Benchmark for PdH6C4O4 (P21/m)

### Volume
| source | value | notes |
|---|---|---|
| experiment | 11.56 Å³/atom | 293 K, diffraction |
| r²SCAN+rVV10 | 10.82 Å³/atom | calculated |